Simulation summary

Crystal & Symmetry & System & Theory & Remark & Result & experiment \\
\hline
MnInAl & Fmmm & - & PBEsol & - & density of states within about 0.2 eV of the Fermi level 0.608 states/eV per atom; spin polarisation near the Fermi level -22.24 %; largest spin moment on one atom 1.678 μB & - \\
Li$_{5}$InP & No. 123 & - & r2SCAN & - & density of states within about 0.2 eV of the Fermi level 0.441 states/eV per atom & - \\
Ag$_{2}$PdSn & No. 6 & -3% [001] uniaxial strain & PBE & - & density of states within about 0.2 eV of the Fermi level 0.344 states/eV per atom; energy relative to the unstrained cell 4.508 meV/atom; uniaxial stress, positive in tension -2.767 GPa & - \\
MnVP$_{2}$ & No. 164 & - & AM05 & - & density of states within about 0.2 eV of the Fermi level 0.754 states/eV per atom; mean Fermi velocity 2.456 10⁵ m/s; spin polarisation near the Fermi level 12.92 %; largest spin moment on one atom 1.368 μB & - \\
CrNbN$_{2}$ & No. 123 & - & PBE & - & density of states within about 0.2 eV of the Fermi level 0.444 states/eV per atom; mean Fermi velocity 6.134 10⁵ m/s; spin polarisation near the Fermi level -1.52 %; largest spin moment on one atom 2.280 μB & - \\
TaTiC$_{2}$ & No. 166 & -2.4% [1$\bar{1}$00] uniaxial strain & PBE & - & density of states within about 0.2 eV of the Fermi level 0.301 states/eV per atom; mean Fermi velocity 6.639 10⁵ m/s; energy relative to the unstrained cell 9.814 meV/atom; uniaxial stress, positive in tension -12.38 GPa & - \\
InMnO3 & P63/mmc & -0.8% biaxial strain in the (0001) plane & PBEsol & not the ground state & density of states within about 0.2 eV of the Fermi level 0.158 states/eV per atom; spin polarisation near the Fermi level -21.43 %; largest spin moment on one atom 3.322 μB; energy relative to the unstrained cell 1.505 meV/atom; mean in-plane stress, positive in tension -2.619 GPa & InMnO3 (P63cm): ordered moment = 3.25 μB (for Mn, at 1.5 K, by neutron diffraction, on a powder) \\
RuFe & No. 8 & -0.5% isotropic strain within the (001) plane & PBEsol & doubtful & density of states within about 0.2 eV of the Fermi level 1.418 states/eV per atom; energy relative to the unstrained cell 1.068 meV/atom; mean in-plane stress, positive in tension -2.906 GPa & - \\
MgIn$_{2}$As$_{2}$ & No. 166 & - & PBEsol & - & density of states within about 0.2 eV of the Fermi level 0.114 states/eV per atom & - \\
Cd$_{2}$LaTaN$_{4}$ & No. 119 & under an applied pressure of 6 GPa & PBE & - & density of states within about 0.2 eV of the Fermi level 0.061 states/eV per atom & - \\
TiSnTe$_{4}$ & No. 156 & - & rVV10 & - & density of states within about 0.2 eV of the Fermi level 0.640 states/eV per atom & - \\
CuGaS2 & P3m1 & - & PBEsol & doubtful & density of states within about 0.2 eV of the Fermi level 0.103 states/eV per atom & - \\
ReTe2 & P63/mmc & - & LDA & - & density of states within about 0.2 eV of the Fermi level 0.910 states/eV per atom & - \\
CoAgCu & No. 156 & - & RPBE & not the ground state & density of states within about 0.2 eV of the Fermi level 0.810 states/eV per atom; mean Fermi velocity 3.864 10⁵ m/s; spin polarisation near the Fermi level -64.17 %; largest spin moment on one atom 1.688 μB & - \\
Li$_{2}$AuGe & No. 216 & under uniaxial strain of +1.6% in the [001] direction, other dimensions fixed & PBEsol & - & density of states within about 0.2 eV of the Fermi level 0.260 states/eV per atom; mean Fermi velocity 9.614 10⁵ m/s; energy relative to the unstrained cell 0.773 meV/atom; uniaxial stress, positive in tension 1.357 GPa & - \\
ordered Zr$_{0.5}$Ti$_{0.5}$Se$_{2}$ & - & isolated sheet, ε$_{biax}$ = -0.5% in plane & PBE & - & density of states within about 0.2 eV of the Fermi level 0.178 states/eV per atom & - \\
TaNb$_{2}$ & No. 69 & -1.6% isotropic strain within the (001) plane & LAK & - & density of states within about 0.2 eV of the Fermi level 1.310 states/eV per atom; mean Fermi velocity 4.986 10⁵ m/s & - \\
MnFePd$_{3}$Co$_{3}$ & No. 38 & - & optB88-vdW & - & density of states within about 0.2 eV of the Fermi level 0.960 states/eV per atom; spin polarisation near the Fermi level -59.42 %; largest spin moment on one atom 3.348 μB & - \\
GeSiCSn & No. 156 & under an applied pressure of 2 GPa & r²SCAN+rVV10 & - & density of states within about 0.2 eV of the Fermi level 0.167 states/eV per atom & - \\
RuNi & R-3m & +3% biaxial strain in the (0001) plane, other dimensions held & PBEsol & - & density of states within about 0.2 eV of the Fermi level 1.454 states/eV per atom; mean Fermi velocity 3.486 10⁵ m/s; energy relative to the unstrained cell 42.93 meV/atom; mean in-plane stress, positive in tension 17.83 GPa & - \\
PtNi$_{3}$ & No. 65 & - & PBEsol & - & density of states within about 0.2 eV of the Fermi level 1.599 states/eV per atom; spin polarisation near the Fermi level -67.75 %; largest spin moment on one atom 0.755 μB & - \\
PbSiCSn & No. 25 & same cell size and shape as GeSiCSn & r2SCAN & - & density of states within about 0.2 eV of the Fermi level 0.231 states/eV per atom & - \\
NbPtSe$_{4}$ & No. 10 & under an applied pressure of 2 GPa & PBE+D3(BJ) & - & density of states within about 0.2 eV of the Fermi level 0.629 states/eV per atom & - \\
Ag5CuSn2 & Pm & +1% uniaxial strain along [001], other dimensions held & RPBE & - & density of states within about 0.2 eV of the Fermi level 0.256 states/eV per atom & - \\
Cu2NiSn & Fm-3m & - & r²SCAN+rVV10 & - & density of states within about 0.2 eV of the Fermi level 0.399 states/eV per atom; mean Fermi velocity 8.018 10⁵ m/s & - \\
ordered NiGe$_{0.25}$Si$_{0.75}$ & No. 6 & sheared by +3.38% between the [001] and [100] axes & r2SCAN & - & density of states within about 0.2 eV of the Fermi level 0.282 states/eV per atom & - \\
rock salt YAs & No. 225 & - & PBE & - & density of states within about 0.2 eV of the Fermi level 0.111 states/eV per atom; shear modulus (Hill average) 51.25 GPa; Young's modulus (Hill average) 125.8 GPa; elastic constant C11 180.4 GPa; elastic constant C12 24.95 GPa; elastic constant C44 38.56 GPa & - \\
TaCo$_{2}$Ag & No. 225 & same cell size and shape as TaRu$_{2}$Ag & SCAN & doubtful & density of states within about 0.2 eV of the Fermi level 0.639 states/eV per atom; spin polarisation near the Fermi level -27.46 % & - \\
Ti$_{2}$W$_{2}$CN & No. 119 & - & PBEsol & - & density of states within about 0.2 eV of the Fermi level 0.753 states/eV per atom & - \\
PtPdSi$_{2}$ & No. 26 & +3% isotropic strain within the (001) plane & PBEsol & - & density of states within about 0.2 eV of the Fermi level 0.275 states/eV per atom; mean in-plane stress, positive in tension 8.080 GPa & - \\
Ag$_{5}$CdSn$_{2}$ & No. 25 & +1% [100] uniaxial strain & r2SCAN & - & density of states within about 0.2 eV of the Fermi level 0.230 states/eV per atom & - \\
LaIrGe$_{3}$ & No. 107 & - & LDA (VWN) & - & density of states within about 0.2 eV of the Fermi level 0.318 states/eV per atom & - \\